DFT results

zinc-blende AlAs in F-43m was studied in DFT-LDA, where its volume per atom equals 22 Å^3/atom. Measurements on AlAs (F-43m) find a volume of 22.67 Å³/atom (diffraction).
Br2HLa in P6_3/mmc was studied in MACE-MPA-0+D3(BJ) (machine-learned potential), where its volume per atom equals 26 Å^3/atom.